Calculated properties

## GeHf<sub>2</sub>O<sub>8</sub>Si (C2)
MACE-MPA-0 (machine-learned potential) results
formation enthalpy: -2.9 eV per atom

## Ba<sub>2</sub>O<sub>6</sub>SnZr (Fm-3m), -0.75% uniaxial strain along [111]
rigid-ion Morse (force field) results
volume per atom: 14 Å^3/atom

## BaSrTi2O6 (Amm2), +3% biaxial strain in the (001) plane
LDA results
calculated E<sub>g</sub>: 1.7 eV
observed: Ba0.5Sr0.5TiO3 (alloy, Pm-3m): optical gap = 3.05 eV (film, spin-coated at 5500 rpm on Si(100), annealed 850 C, reflectance Tauc plot)

## PdTaNbSe6 (Cm)
rVV10 results
volume per atom: 23 Å^3/atom

## wurtzite GaP (P6<sub>3</sub>mc), -2% biaxial strain in the (10-10) plane
CHGNet 0.3.0 (machine-learned potential) results
strain energy: 4.220 meV per atom
average in-plane stress (σ<sub>xx</sub> + σ<sub>yy</sub>)/2 (tensile > 0): -1.566 GPa

## CaLaO<sub>4</sub>Sc (I4mm)
PBEsol results
ρ<sub>calc</sub>: 4.746 g cm⁻³
avg. NN distance r<sub>NN</sub>: 2.022 Å
unit-cell parameter a: 4.153 Å
unit-cell parameter c: 11.68 Å
⟨d⟩ from the Ca site to its 5 NNs: 2.149 Å

## AuPSr<sub>2</sub> (Cmcm)
LDA results
formation enthalpy: -0.8 eV per atom

## F<sub>2</sub>HP (P2<sub>1</sub>2<sub>1</sub>2<sub>1</sub>)
LDA results
volume per atom: 11 Å^3/atom

## Cl<sub>3</sub>FeRb (P6<sub>3</sub>/mmc)
r²SCAN results
highest spin magnetic moment among all atomic sites: 3.544 Bohr magnetons
observed: ordered moment = 2 μB (for Fe, 1.6 K, neutron powder diffraction)

## GeSi (P3m1)
PBE results
calculated direct band gap: 0.373 eV

## AuCuIn<sub>2</sub>Sn<sub>4</sub> (P-3m1), -2.4% biaxial strain in the (10-10) plane
PBEsol results
density of states within about 0.2 eV of the Fermi energy: 0.361 states/eV per atom
strain energy: 5.788 meV per atom
average in-plane stress (σ<sub>xx</sub> + σ<sub>yy</sub>)/2 (tensile > 0): -1.564 GPa

## HfO<sub>8</sub>TiZr<sub>2</sub> (I-42m)
r²SCAN results
remark: without LO-TO splitting
highest phonon wavenumber at q = 0 (without LO–TO splitting): 751 1/cm